| formula | space group | method | volume [Å³ per atom] | lab value |
|---|---|---|---|---|
| Rb3Nb2AsSe11 | Cc | vdW-DF2 | 32.8 | volume = 29.12 Å³/atom (diffraction) |